Task: estimate the r2SCAN+rVV10 result for MgCr2MoO6 in R3.
Answer: volume 10 Å³/atom

Q: What does r²SCAN give for FeCo₂Ir₅ in Immm, #71?
A: The volume is 13 Å³/atom.

Q: What does PBE give for BaB₂O₃F₂ in P31m, #157?
A: The volume is 11 Å³/atom.

Task: estimate the r2SCAN+rVV10 result for CsInSe2 in I-4m2.
Answer: volume 32 Å³/atom

Q: What does r²SCAN give for CsCu₂NiF₉ in Cmmm, #65?
A: The volume is 14 Å³/atom.

Q: What does PBE give for PbSO4 in Cmcm?
A: The volume is 16 Å³/atom.

Task: estimate the r2SCAN+rVV10 result for CuAl₂PS₂ in I-4m2, #119.
Answer: volume 19 Å³/atom

Task: estimate the r²SCAN result for Y4MnFe3O12 in P-1.
Answer: volume 11 Å³/atom

Task: estimate the r²SCAN result for Ca₃Mn₃Sn₂Ge in P-62m, #189.
Answer: volume 23 Å³/atom

Task: estimate the r²SCAN result for Tm₃AuN in Cmcm, #63.
Answer: volume 20 Å³/atom

Q: What does r2SCAN+rVV10 give for KTi3Cl6 in R-3?
A: The volume is 24 Å³/atom.

Q: What does r2SCAN+rVV10 give for Rb3Sc3Sn2Se10 in C2/m?
A: The volume is 30 Å³/atom.

Q: What does r²SCAN give for Hg in P6₃/mmc, #194 (spin polarisation off)?
A: The volume is 28 Å³/atom.
Experiment gives Hg (P21/c) a volume of 45.13 Å³/atom (diffraction).

Task: estimate the HSE06 result for TlAg₃Se₂ in P-3m1, #164.
Answer: volume 31 Å³/atom

Q: What does r²SCAN give for Eu₂HIF₂ in P-3m1, #164?
A: The volume is 20 Å³/atom.

Q: What does r²SCAN give for Zr6BeAs2 in P-62m?
A: The volume is 19 Å³/atom.